Relaxed structures from a DFT study of interstitial Co in Te (P3121)

They can include metastable forms and reference structures, such as a clean host or a free molecule. Learned potentials proposed many of the starting structures, and made any amorphous part.

A periodic cell (CoTe54, charge +3), relaxed in r2SCAN+rVV10:
55
Lattice="-13.4167 0 0 -6.7084 -11.6192 0 -6.7084 3.8731 11.8911" pbc="T T T"
Te -18.289 -8.928 0.026
Te -9.582 -8.812 0.022
Te -16.211 -5.035 0.008
Te -11.833 -4.918 0.008
Te -0.687 -1.165 0.011
Te -5.123 -1.05 0.046
Te -9.731 -0.755 0.105
Co -15.884 -9.826 0.388
Te -10.063 -3.822 1.948
Te -16.584 -7.816 1.965
Te -7.814 -7.751 2.007
Te -12.163 -7.667 2.034
Te -14.471 -3.896 2.011
Te -5.488 -3.918 1.955
Te -12.371 -0.077 2.046
Te -3.323 0.006 2.005
Te -7.879 0.247 2.063
Te -14.01 -6.691 3.929
Te -7.213 -2.853 3.881
Te -11.808 -2.826 3.943
Te -9.572 -6.69 3.95
Te -16.248 -2.861 3.957
Te -14.093 1.003 4.03
Te -5.035 1.102 3.986
Te -18.584 -6.679 4.12
Te -9.677 1.072 4.116
Te -20.621 -4.968 5.872
Te -11.847 -4.997 5.928
Te -22.931 -8.788 5.992
Te -18.569 -8.82 6.027
Te -14.037 -8.84 5.966
Te -16.242 -4.977 5.982
Te -14.06 -1.123 5.98
Te -9.617 -1.098 5.982
Te -18.488 -1.023 5.964
Te -16.64 -7.779 7.932
Te -12.295 -7.757 7.934
Te -20.989 -7.74 7.886
Te -10.03 -3.894 7.864
Te -18.836 -3.808 7.9
Te -14.479 -3.877 7.952
Te -16.736 0.044 7.957
Te -12.24 -0.025 7.955
Te -7.788 0.018 7.959
Te -20.687 -2.67 9.738
Te -22.931 -6.607 9.784
Te -18.411 -6.739 9.886
Te -14.04 -6.749 9.903
Te -11.672 -2.872 9.893
Te -16.265 -2.827 9.887
Te -13.997 0.987 9.931
Te -9.561 1.002 9.927
Te -18.522 1.086 9.912
Te -20.467 -4.841 11.723
Te -13.999 -1.143 11.887

A periodic cell (CoTe54, charge +1, atomic moments summing to 1.9 μB), relaxed in r2SCAN+rVV10:
55
Lattice="-13.4167 0 0 -6.7084 -11.6192 0 -6.7084 3.8731 11.8911" pbc="T T T"
Te -18.402 -8.822 0.03
Te -9.565 -8.823 0.028
Te -7.316 -4.961 0.016
Te -16.247 -4.942 0.001
Te -11.789 -4.9 0.011
Te -14.069 -1.104 0.032
Te -5.091 -1.06 0.032
Co -15.948 -9.948 0.427
Te -7.794 -7.759 2.01
Te -16.645 -7.728 2.029
Te -12.181 -7.657 2.048
Te -14.485 -3.873 2.006
Te -5.52 -3.886 1.988
Te -10.016 -3.834 1.978
Te -12.315 -0.03 2.04
Te -3.303 0.003 2.02
Te -7.838 0.085 2.067
Te -7.268 -2.866 3.94
Te -11.778 -2.819 3.933
Te -18.484 -6.739 4.002
Te -14.006 -6.682 3.964
Te -9.531 -6.707 3.957
Te -16.247 -2.853 3.961
Te -14.048 1.003 3.99
Te -9.625 1.049 4.044
Te -5.037 1.069 3.977
Te -11.787 -4.945 5.938
Te -22.933 -8.81 5.967
Te -18.511 -8.848 5.971
Te -14.074 -8.831 5.958
Te -16.267 -4.966 5.981
Te -20.702 -4.933 5.952
Te -14.058 -1.106 5.985
Te -9.601 -1.063 5.982
Te -18.496 -1.043 5.968
Te -16.686 -7.777 7.949
Te -12.296 -7.769 7.916
Te -21.097 -7.742 7.904
Te -10.004 -3.852 7.899
Te -18.91 -3.823 7.911
Te -7.786 0.028 7.941
Te -14.487 -3.884 7.952
Te -16.716 0.026 7.952
Te -12.256 -0.021 7.952
Te -22.982 -6.686 9.743
Te -20.69 -2.686 9.793
Te -18.435 -6.738 9.887
Te -14.015 -6.737 9.907
Te -16.245 -2.841 9.895
Te -11.726 -2.823 9.859
Te -13.988 1.013 9.907
Te -9.541 1.049 9.909
Te -18.489 1.063 9.89
Te -20.516 -4.799 11.793
Te -16.308 2.899 11.873

A periodic cell (CoTe54, charge -1), relaxed in r2SCAN+rVV10 with forces of up to 0.17 eV/Å left:
55
Lattice="-13.4167 0 0 -6.7084 -11.6192 0 -6.7084 3.8731 11.8911" pbc="T T T"
Te -18.294 -8.985 0.021
Te -9.514 -8.807 0.036
Te -11.803 -4.958 0.022
Te -7.333 -4.9 0.02
Te -14.094 -1.155 0.038
Te -16.291 -5.103 0.077
Te -5.115 -1.011 0.058
Co -15.851 -9.973 0.292
Te -16.456 -7.974 1.92
Te -7.682 -7.758 2.007
Te -12.145 -7.71 2.05
Te -14.518 -3.932 2.012
Te -10.021 -3.858 1.977
Te -5.552 -3.859 2.002
Te -12.279 -0.087 2.029
Te -3.286 0.013 2.031
Te -7.94 0.251 2.054
Te -18.429 -6.683 3.949
Te -11.782 -2.843 3.943
Te -7.308 -2.783 3.924
Te -13.96 -6.717 3.976
Te -9.484 -6.701 3.956
Te -16.263 -2.88 3.966
Te -14.037 1.01 3.979
Te -5.007 1.077 3.991
Te -9.691 1.163 4.084
Te -16.31 -5.024 5.947
Te -11.774 -4.959 5.947
Te -22.925 -8.786 5.969
Te -14.062 -8.848 5.967
Te -18.543 -8.723 5.957
Te -7.351 -4.892 5.954
Te -14.045 -1.062 6.006
Te -18.494 -1.047 5.964
Te -9.631 -1.046 5.998
Te -16.684 -7.753 7.928
Te -21.089 -7.697 7.904
Te -14.497 -3.903 7.931
Te -18.941 -3.826 7.88
Te -9.96 -3.781 7.877
Te -12.283 -7.782 7.963
Te -16.724 0.017 7.964
Te -12.27 0.043 7.986
Te -7.837 0.046 7.97
Te -23.045 -6.567 9.736
Te -20.693 -2.697 9.801
Te -14.051 -6.778 9.918
Te -18.437 -6.695 9.906
Te -16.225 -2.857 9.884
Te -11.703 -2.898 9.89
Te -18.521 1.014 9.901
Te -9.587 0.999 9.946
Te -14.043 1.113 9.931
Te -20.523 -4.887 11.746
Te -16.351 3.008 11.878

A periodic cell (CoTe54, atomic moments summing to 1.1 μB), relaxed in r2SCAN+rVV10 with forces of up to 0.21 eV/Å left:
55
Lattice="-13.4167 0 0 -6.7084 -11.6192 0 -6.7084 3.8731 11.8911" pbc="T T T"
Te -18.338 -8.907 0.031
Te -9.54 -8.816 0.035
Te -16.262 -4.979 0.01
Te -11.798 -4.947 0.019
Te -7.33 -4.927 0.023
Te -14.062 -1.123 0.047
Te -5.097 -1.037 0.043
Te -9.675 -0.934 0.019
Co -15.866 -10.022 0.311
Te -16.583 -7.836 1.969
Te -7.738 -7.767 2.008
Te -14.493 -3.899 2.006
Te -10.022 -3.884 1.989
Te -5.538 -3.865 1.993
Te -12.274 -0.068 2.043
Te -3.287 0.009 2.03
Te -12.165 -7.673 2.062
Te -7.877 0.133 2.074
Te -11.777 -2.836 3.934
Te -7.294 -2.837 3.934
Te -18.423 -6.712 3.977
Te -13.997 -6.697 3.967
Te -9.499 -6.707 3.952
Te -16.245 -2.858 3.963
Te -14.042 1.007 3.982
Te -5.005 1.084 3.991
Te -9.651 1.116 4.051
Te -11.776 -4.946 5.944
Te -7.327 -4.922 5.949
Te -22.922 -8.798 5.964
Te -18.527 -8.796 5.958
Te -14.072 -8.837 5.964
Te -16.275 -4.978 5.975
Te -14.05 -1.084 5.995
Te -18.495 -1.046 5.963
Te -9.631 -1.046 5.996
Te -16.697 -7.764 7.949
Te -12.285 -7.79 7.927
Te -21.1 -7.71 7.911
Te -18.938 -3.827 7.895
Te -9.991 -3.785 7.883
Te -7.816 0.03 7.947
Te -14.485 -3.887 7.952
Te -16.726 0.015 7.958
Te -12.279 0.026 7.968
Te -23.007 -6.635 9.709
Te -20.699 -2.692 9.791
Te -13.996 -6.76 9.917
Te -18.443 -6.708 9.902
Te -16.236 -2.846 9.895
Te -11.72 -2.843 9.867
Te -18.521 1.016 9.892
Te -9.565 1.041 9.92
Te -14.021 1.069 9.925
Te -20.548 -4.816 11.793

A periodic cell (CoTe54, charge +2, atomic moments summing to 1.2 μB), relaxed in r2SCAN+rVV10 with forces of up to 0.13 eV/Å left:
55
Lattice="-13.4167 0 0 -6.7084 -11.6192 0 -6.7084 3.8731 11.8911" pbc="T T T"
Te -18.458 -8.828 0.027
Te -9.556 -8.82 0.032
Te -16.235 -4.954 0.001
Te -11.791 -4.9 0.006
Te -5.112 -1.064 0.041
Te -0.657 -1.105 0.022
Te -9.59 -0.98 0.004
Co -15.965 -9.879 0.443
Te -16.705 -7.737 1.998
Te -12.171 -7.664 2.045
Te -7.787 -7.748 2.014
Te -14.473 -3.877 2.004
Te -5.508 -3.908 1.975
Te -10.028 -3.828 1.967
Te -12.321 -0.02 2.029
Te -3.316 0.002 2.005
Te -7.824 0.088 2.073
Te -14.01 -6.692 3.948
Te -7.241 -2.869 3.931
Te -11.78 -2.806 3.937
Te -9.535 -6.704 3.968
Te -16.24 -2.851 3.955
Te -14.059 1.027 3.979
Te -9.614 1.048 4.049
Te -5.036 1.074 3.988
Te -18.544 -6.711 4.052
Te -14.05 -8.838 5.946
Te -11.813 -4.953 5.932
Te -20.676 -4.944 5.941
Te -22.933 -8.797 5.984
Te -18.55 -8.845 5.984
Te -16.253 -4.958 5.975
Te -14.057 -1.099 5.976
Te -9.58 -1.074 5.972
Te -18.487 -1.045 5.967
Te -16.701 -7.789 7.928
Te -12.306 -7.757 7.921
Te -21.074 -7.744 7.923
Te -10.034 -3.883 7.889
Te -18.863 -3.835 7.909
Te -16.718 0.025 7.949
Te -12.256 -0.014 7.946
Te -7.769 0.026 7.938
Te -14.477 -3.884 7.95
Te -22.989 -6.71 9.779
Te -20.661 -2.707 9.787
Te -18.428 -6.738 9.902
Te -14.023 -6.728 9.904
Te -16.244 -2.843 9.897
Te -11.729 -2.818 9.868
Te -13.994 1.024 9.907
Te -9.535 1.032 9.911
Te -18.475 1.089 9.909
Te -20.493 -4.814 11.787
Te -14.011 -1.1 11.89

A periodic cell (CoTe54, charge +1, atomic moments summing to 1.9 μB), relaxed in r2SCAN+rVV10:
55
Lattice="-13.4167 0 0 -6.7084 -11.6192 0 -6.7084 3.8731 11.8911" pbc="T T T"
Te -14.019 -8.783 0.016
Te -9.524 -8.797 0.019
Te -11.747 -4.985 0.003
Te -7.29 -4.909 0.024
Te -2.881 -4.934 0.004
Te -5.08 -1.015 0.036
Te -9.884 -3.941 1.927
Te -12.178 0.008 1.851
Te -16.698 -7.685 1.998
Te -12.223 -7.738 1.999
Te -7.726 -7.714 1.991
Te -14.507 -3.873 1.969
Te -5.499 -3.849 2.007
Te -7.748 -0.032 1.971
Te -3.304 0.02 2.002
Te -9.495 -6.719 3.947
Te -11.798 -3.098 3.851
Te -7.285 -2.842 3.941
Te -9.552 0.983 3.94
Te -13.862 1.077 3.889
Te -13.987 -6.713 3.962
Te -18.45 -6.649 3.957
Te -16.205 -2.815 3.959
Te -5.06 1.051 3.954
Co -11.768 -0.62 4.446
Te -9.599 -1.125 5.941
Te -22.937 -8.807 5.957
Te -14.021 -8.789 5.995
Te -18.44 -8.712 6.005
Te -11.766 -5.055 6.025
Te -20.731 -4.939 5.97
Te -16.25 -4.917 5.973
Te -18.507 -1.062 5.963
Te -13.87 -0.988 5.987
Te -21.162 -7.729 7.935
Te -14.455 -3.877 7.948
Te -18.947 -3.85 7.946
Te -16.728 0.002 7.936
Te -16.687 -7.657 7.978
Te -12.209 -7.747 7.958
Te -9.993 -3.864 7.955
Te -7.786 0.043 7.976
Te -12.164 0.114 8.038
Te -22.939 -6.706 9.877
Te -13.984 -6.722 9.904
Te -18.47 -6.638 9.918
Te -20.703 -2.812 9.903
Te -16.21 -2.835 9.897
Te -11.769 -2.783 9.882
Te -18.45 1.006 9.902
Te -13.975 1.094 9.93
Te -9.533 1.082 9.902
Te -11.764 -4.858 11.882
Te -7.35 2.74 11.853
Te -16.231 2.786 11.889

A periodic cell (CoTe54, charge +1, atomic moments summing to 1.9 μB), relaxed in r2SCAN+rVV10 with forces of up to 0.11 eV/Å left:
55
Lattice="-13.4167 0 0 -6.7084 -11.6192 0 -6.7084 3.8731 11.8911" pbc="T T T"
Te -18.489 -8.83 0.013
Te -14.031 -8.802 0.013
Te -9.496 -8.779 0.02
Te -11.79 -4.929 0.013
Te -7.248 -4.949 0.047
Te -13.975 -1.035 0.042
Te -9.553 -1.047 0
Te -16.249 -5.07 0.102
Te -5.077 -1.03 0.199
Te -16.705 -7.774 2.009
Te -12.217 -7.751 1.985
Te -7.728 -7.706 1.994
Te -14.442 -3.898 2.015
Te -9.992 -3.865 1.978
Te -5.511 -3.887 2.031
Te -12.178 0.018 1.998
Te -7.804 0.026 2.015
Te -3.175 0.055 2.064
Te -18.481 -6.715 3.948
Te -13.975 -6.717 3.942
Te -9.522 -6.677 3.927
Te -11.745 -2.842 3.935
Te -13.974 1.053 3.939
Te -5.029 1.071 3.948
Te -16.202 -2.841 3.957
Te -7.283 -2.834 3.963
Te -9.54 1.054 3.961
Te -18.573 -8.842 5.879
Te -13.984 -8.827 5.929
Te -9.582 -8.79 5.931
Te -14.018 -1.069 5.915
Te -9.547 -1.097 5.946
Te -5.109 -1.044 5.949
Te -20.74 -4.955 5.97
Te -16.224 -4.907 5.97
Te -11.777 -4.949 5.958
Te -16.783 -7.806 7.901
Te -21.227 -7.714 7.895
Te -12.235 -7.735 7.932
Te -18.958 -3.877 7.939
Te -9.986 -3.873 7.936
Te -14.443 -3.849 7.949
Te -7.72 -0.055 7.888
Te -16.753 0.02 7.921
Te -12.164 -0.03 7.884
Co -11.491 2.274 9.572
Te -22.96 -6.68 9.872
Te -13.982 -6.707 9.894
Te -20.698 -2.842 9.89
Te -16.202 -2.813 9.899
Te -11.731 -2.849 9.909
Te -18.474 1.056 9.885
Te -13.873 1.05 9.864
Te -18.496 -6.728 9.954
Te -9.35 0.927 10.015

A periodic cell (CoTe54, atomic moments summing to 1.1 μB), relaxed in r2SCAN+rVV10 with forces of up to 0.15 eV/Å left:
55
Lattice="-13.4167 0 0 -6.7084 -11.6192 0 -6.7084 3.8731 11.8911" pbc="T T T"
Te -16.307 -5.095 0.045
Te -7.347 -4.947 0.005
Te -5.158 -1.085 0.019
Te -12.176 -7.751 1.914
Te -7.712 -7.772 1.95
Te -16.714 -7.739 1.934
Te -14.483 -3.901 1.942
Te -5.558 -3.833 1.949
Te -7.744 0.041 1.911
Te -10.001 -3.868 1.953
Te -12.221 -0.041 1.953
Te -3.266 -0.035 1.956
Te -9.539 1.204 3.772
Te -18.453 -6.727 3.872
Te -13.93 -6.694 3.86
Te -9.484 -6.742 3.89
Te -16.23 -2.847 3.9
Te -11.788 -2.848 3.883
Te -7.289 -2.823 3.917
Te -14.002 0.969 3.897
Te -5.025 1.02 3.917
Te -22.931 -8.844 5.902
Te -13.962 -8.78 5.881
Te -20.702 -4.958 5.904
Te -16.241 -4.981 5.881
Te -11.772 -4.946 5.896
Te -14.085 -1.166 5.876
Te -18.482 -1.052 5.933
Te -9.588 -0.842 5.874
Te -18.453 -9.055 5.96
Co -10.236 1.023 7.519
Te -16.692 -7.927 7.889
Te -21.126 -7.793 7.88
Te -12.164 -7.74 7.875
Te -18.92 -3.898 7.88
Te -14.468 -3.916 7.879
Te -10.001 -3.847 7.866
Te -16.667 -0.002 7.9
Te -12.358 -0.171 8.038
Te -7.826 0.149 7.958
Te -22.903 -6.705 9.81
Te -13.938 -6.724 9.826
Te -20.671 -2.843 9.814
Te -18.466 -6.791 9.859
Te -16.208 -2.877 9.851
Te -11.766 -2.899 9.855
Te -18.415 1.041 9.85
Te -14.096 1.066 9.931
Te -9.611 1.051 10.011
Te -25.2 -5.029 11.845
Te -20.688 -4.939 11.822
Te -16.246 2.824 11.832
Te -16.212 -4.983 11.857
Te -18.468 -1.074 11.853
Te -20.701 2.785 11.853

A periodic cell (CoTe54, atomic moments summing to 1.1 μB), relaxed in r2SCAN+rVV10 with forces of up to 0.15 eV/Å left:
55
Lattice="-13.4167 0 0 -6.7084 -11.6192 0 -6.7084 3.8731 11.8911" pbc="T T T"
Te -18.51 -8.902 0.019
Te -14.036 -8.822 -0.001
Te -9.561 -8.815 0.024
Te -7.335 -4.91 0.027
Te -2.867 -4.943 0.017
Te -13.982 -1.127 0.011
Te -5.083 -1.048 0.019
Te -12.094 -0.065 1.921
Te -16.703 -7.725 1.962
Te -12.25 -7.75 1.99
Te -7.764 -7.712 1.982
Te -14.475 -3.901 2.012
Te -10.008 -3.91 1.969
Te -5.545 -3.844 1.995
Te -7.803 0.026 1.978
Te -3.306 -0.004 2.007
Te -14.019 -6.734 3.945
Te -9.531 -6.704 3.924
Te -18.457 -6.645 3.88
Te -11.823 -2.905 3.915
Te -7.324 -2.821 3.944
Te -13.805 0.943 3.94
Te -16.225 -2.868 3.965
Te -5.051 1.025 3.953
Te -9.643 1.116 3.953
Co -11.951 0.543 5.708
Te -22.949 -8.826 5.935
Te -11.836 -5.008 5.944
Te -7.326 -4.935 5.941
Te -9.782 -0.948 5.918
Te -14.054 -8.837 5.972
Te -16.277 -4.978 5.964
Te -18.495 -1.076 5.956
Te -13.863 -1.127 6.025
Te -18.465 -8.643 6.071
Te -12.207 -7.771 7.922
Te -21.207 -7.731 7.934
Te -18.956 -3.866 7.929
Te -10.065 -3.89 7.918
Te -16.678 -0.009 7.917
Te -16.585 -7.663 8.038
Te -14.487 -3.959 7.961
Te -7.82 0.039 7.958
Te -12.128 -0.028 8.178
Te -22.967 -6.695 9.887
Te -18.451 -6.675 9.918
Te -13.954 -6.749 9.906
Te -16.237 -2.867 9.89
Te -11.795 -2.935 9.918
Te -20.719 -2.844 9.878
Te -18.446 1.015 9.864
Te -14.047 1.113 9.942
Te -9.44 1.102 9.96
Te -18.498 -1.095 11.88
Te -16.239 2.796 11.888

A periodic cell (CoTe54, atomic moments summing to 2.5 μB), relaxed in r2SCAN+rVV10 with forces of up to 0.10 eV/Å left:
55
Lattice="-13.4167 0 0 -6.7084 -11.6192 0 -6.7084 3.8731 11.8911" pbc="T T T"
Te -9.507 -8.864 0.001
Te -16.309 -5.064 0.017
Te -7.336 -4.976 0.006
Te -16.703 -7.728 1.925
Te -12.163 -7.722 1.929
Te -14.507 -3.877 1.93
Te -5.511 -3.839 1.946
Te -7.716 0.047 1.909
Te -7.701 -7.745 1.956
Te -9.975 -3.862 1.95
Te -12.228 -0.006 1.963
Te -3.227 0.018 1.966
Te -9.471 1.152 3.797
Te -18.424 -6.694 3.867
Te -13.938 -6.657 3.864
Te -9.474 -6.716 3.89
Te -16.242 -2.835 3.882
Te -11.762 -2.832 3.885
Te -7.251 -2.846 3.897
Te -14.002 0.99 3.917
Te -4.997 1.054 3.896
Te -14.233 -1.308 5.846
Te -22.936 -8.839 5.915
Te -13.943 -8.739 5.867
Te -16.338 -5.128 5.925
Te -20.694 -4.965 5.909
Te -11.75 -4.934 5.904
Te -18.463 -1.067 5.91
Te -9.527 -0.93 5.867
Te -18.567 -9.022 5.99
Co -10.304 1.015 7.434
Te -21.167 -7.772 7.914
Te -16.742 -7.822 7.874
Te -12.182 -7.709 7.88
Te -14.538 -3.955 7.853
Te -18.9 -3.904 7.885
Te -9.985 -3.849 7.886
Te -16.698 -0.021 7.9
Te -7.751 0.091 7.94
Te -12.471 -0.262 7.986
Te -22.934 -6.69 9.84
Te -13.944 -6.667 9.821
Te -20.652 -2.857 9.84
Te -11.766 -2.86 9.845
Te -18.472 -6.742 9.878
Te -16.219 -2.878 9.856
Te -18.425 1.037 9.858
Te -14.088 1.032 9.919
Te -9.52 1.065 9.958
Te -20.679 -4.957 11.845
Te -16.224 2.798 11.849
Te -25.196 -5.005 11.857
Te -18.468 -1.098 11.875
Te -20.686 2.815 11.888
Te -11.784 2.774 11.889

A periodic cell (CoTe54, charge -1), relaxed in r2SCAN+rVV10 with forces of up to 0.17 eV/Å left:
55
Lattice="-13.4167 0 0 -6.7084 -11.6192 0 -6.7084 3.8731 11.8911" pbc="T T T"
Te -18.496 -8.8 0.03
Te -9.595 -8.737 0.002
Te -7.312 -4.905 0.006
Te -9.63 -1.158 0.011
Te -0.628 -0.989 0.011
Te -14.103 -8.922 0.062
Te -15.944 -4.876 0.054
Te -3.301 0.044 1.947
Te -16.703 -7.788 2.01
Te -12.317 -7.726 1.995
Te -7.801 -7.688 1.982
Te -9.992 -3.846 1.993
Te -5.458 -3.848 1.955
Te -7.778 -0.037 1.984
Te -12.235 0.079 1.994
Te -14.247 -3.769 2.106
Te -18.461 -6.69 3.932
Te -14.036 -6.668 3.947
Te -9.556 -6.632 3.931
Te -11.697 -2.802 3.936
Te -7.202 -2.825 3.932
Te -9.518 0.994 3.937
Te -13.985 1.093 3.949
Te -5.067 1.057 3.909
Te -16.163 -2.759 3.952
Te -9.58 -8.771 5.94
Te -20.704 -4.956 5.905
Te -11.832 -4.935 5.938
Te -9.598 -1.18 5.88
Te -18.432 -1.13 5.865
Te -18.483 -8.761 5.96
Te -14.029 -8.772 5.968
Te -16.221 -4.849 5.968
Te -13.99 -1.012 5.986
Te -18.862 -3.909 7.844
Te -7.614 0.002 7.758
Te -21.213 -7.734 7.927
Te -16.704 -7.635 7.919
Te -12.259 -7.645 7.937
Te -10.019 -3.864 7.922
Te -16.772 0 7.92
Te -14.463 -3.774 7.971
Te -12.171 0.043 7.957
Te -20.833 -3.025 9.742
Te -18.716 0.961 9.849
Te -9.291 1.042 9.833
Te -22.972 -6.749 9.906
Te -18.488 -6.651 9.87
Te -14.017 -6.61 9.886
Te -11.714 -2.795 9.917
Te -16.322 -2.727 9.908
Te -13.979 1.054 9.882
Co -20.824 -0.654 10.242
Te -18.801 -1.159 11.785
Te -11.78 2.842 11.87

A periodic cell (CoTe54, charge +3), relaxed in r2SCAN+rVV10 with forces of up to 0.13 eV/Å left:
55
Lattice="-13.4167 0 0 -6.7084 -11.6192 0 -6.7084 3.8731 11.8911" pbc="T T T"
Te -14.034 -8.763 0.019
Te -9.524 -8.801 0.027
Te -5.058 -8.734 0.018
Te -11.687 -5.005 0.01
Te -2.909 -4.967 0.01
Te -9.552 -1.083 0.006
Te -7.309 -4.961 0.053
Te -5.104 -0.98 0.061
Te -12.143 -0.08 1.805
Te -9.819 -3.935 1.903
Te -16.701 -7.673 2.02
Te -12.221 -7.736 1.997
Te -7.712 -7.706 2.003
Te -14.529 -3.901 1.953
Te -5.519 -3.847 1.999
Te -7.795 -0.016 1.982
Te -3.317 0.051 2.032
Te -11.833 -3.097 3.806
Te -9.498 -6.682 3.949
Te -13.985 -6.7 3.974
Te -18.471 -6.605 3.963
Te -16.175 -2.811 3.973
Te -7.324 -2.842 3.965
Te -9.636 0.953 3.956
Te -13.682 1.097 3.96
Te -5.071 1.075 3.973
Co -11.747 -0.676 4.314
Te -22.93 -8.779 5.941
Te -9.716 -1.169 5.852
Te -13.701 -1.016 5.904
Te -14.021 -8.762 6.006
Te -18.439 -8.647 6.028
Te -11.763 -5.062 6.035
Te -20.749 -4.942 5.985
Te -16.244 -4.931 5.972
Te -5.106 -1.057 5.966
Te -21.196 -7.699 7.945
Te -12.169 -7.728 7.942
Te -14.437 -3.904 7.939
Te -18.948 -3.846 7.94
Te -16.697 -0.028 7.879
Te -16.66 -7.626 8.013
Te -9.981 -3.878 7.963
Te -7.869 0.039 7.96
Te -12.176 0.145 8.065
Te -13.974 -6.728 9.912
Te -22.967 -6.64 9.882
Te -18.469 -6.598 9.941
Te -20.709 -2.803 9.915
Te -16.196 -2.849 9.902
Te -11.78 -2.828 9.893
Te -18.425 0.965 9.882
Te -9.518 1.094 9.925
Te -14.01 1.094 9.975
Te -7.366 2.682 11.811

A periodic cell (CoTe117, charge +1, atomic moments summing to 1.9 μB), relaxed in r2SCAN+rVV10:
118
Lattice="11.1806 11.6192 5.9455 -11.1806 11.6192 -5.9455 -6.7084 11.6192 11.8911" pbc="T T T"
Te -10.017 11.645 -3.953
Te -5.07 8.785 -1.961
Te -9.521 16.517 -1.993
Te -5.042 16.536 -1.966
Te -7.3 12.684 -1.932
Te -5.066 6.704 -0.001
Te -0.591 6.709 -0.012
Te -7.299 10.59 0.018
Te -2.829 10.57 0.014
Te -9.53 14.457 -0.001
Te -5.044 14.472 0.018
Te -0.573 14.471 0.009
Te -11.748 18.296 -0.046
Te -7.28 18.323 -0.013
Te -2.804 18.332 0.005
Te -0.576 22.215 -0.003
Te -14.5 19.329 1.946
Te -9.882 19.272 1.888
Te -1.034 3.869 1.974
Te 3.459 3.876 1.979
Te -3.275 7.734 1.969
Te 1.208 7.731 1.96
Te -5.51 11.622 1.989
Te -1.044 11.607 1.981
Te 3.437 11.607 1.969
Te -12.222 15.473 1.969
Te -7.739 15.474 1.983
Te -3.256 15.49 2
Te 1.214 15.5 1.982
Te -5.492 19.348 1.977
Te -1.027 19.381 1.983
Te 3.432 19.37 1.994
Te -3.291 23.232 1.979
Te -2.828 4.891 3.948
Te -5.075 8.775 3.944
Te -0.584 8.753 3.939
Te 3.891 8.772 3.945
Te 1.647 12.656 3.943
Te -0.578 16.572 3.944
Te -11.794 20.142 3.852
Te -7.302 20.356 3.948
Te -7.3 12.648 3.972
Te -2.839 12.618 3.956
Te 6.12 12.637 3.967
Te -9.524 16.488 3.964
Te -5.057 16.512 3.971
Te 3.873 16.533 3.965
Te -2.83 20.401 3.96
Te 1.65 20.417 3.965
Te -5.083 24.258 3.957
Te -0.609 24.282 3.975
Co -11.775 22.615 4.412
Te -2.896 10.502 5.883
Te -7.306 10.572 5.944
Te 1.656 10.562 5.899
Te 6.113 10.573 5.947
Te 8.361 14.447 5.946
Te -0.579 14.518 5.913
Te 3.881 14.457 5.935
Te -7.299 18.311 5.946
Te -2.827 18.336 5.937
Te 1.651 18.345 5.936
Te -9.576 22.134 5.939
Te -5.083 22.202 5.943
Te -0.591 22.207 5.948
Te -2.825 26.065 5.933
Te -9.527 14.436 5.951
Te -5.056 14.453 5.952
Te -11.749 18.228 6.019
Te -13.861 22.274 5.983
Te -7.286 26.096 5.959
Te -1.031 11.618 7.781
Te -5.525 11.603 7.917
Te 3.428 11.564 7.883
Te -7.743 15.484 7.926
Te -3.282 15.509 7.928
Te 1.2 15.504 7.916
Te 5.661 15.485 7.912
Te -5.525 19.366 7.92
Te -1.044 19.366 7.921
Te 3.431 19.367 7.922
Te -3.286 23.226 7.912
Te 1.191 23.238 7.929
Te -5.496 27.117 7.927
Te -9.945 27.15 7.95
Te -9.988 19.356 7.958
Te -12.168 23.321 8.047
Te -7.771 23.262 7.98
Te 1.6 12.571 9.902
Te -7.291 12.654 9.901
Te -2.72 12.695 9.857
Te -9.529 16.511 9.91
Te -5.063 16.541 9.911
Te 3.874 16.515 9.9
Te -0.574 16.554 9.906
Te -7.303 20.405 9.904
Te -2.826 20.397 9.904
Te 1.652 20.404 9.908
Te -9.526 24.285 9.944
Te -5.059 24.264 9.905
Te -0.597 24.264 9.909
Te -2.833 28.117 9.9
Te -7.273 28.154 9.919
Te -5.034 32.025 9.909
Te -5.028 14.475 11.882
Te -0.54 14.52 11.92
Te -2.81 18.334 11.887
Te 1.66 18.339 11.891
Te 6.081 18.313 11.853
Te -5.06 22.196 11.884
Te -0.586 22.195 11.888
Te -2.835 26.06 11.885
Te -5.04 29.964 11.892
Te -1.019 19.357 13.863
Te 3.449 19.359 13.875
Te 1.194 23.227 13.875
Te -1.046 27.107 13.875
Te 1.667 20.394 15.855
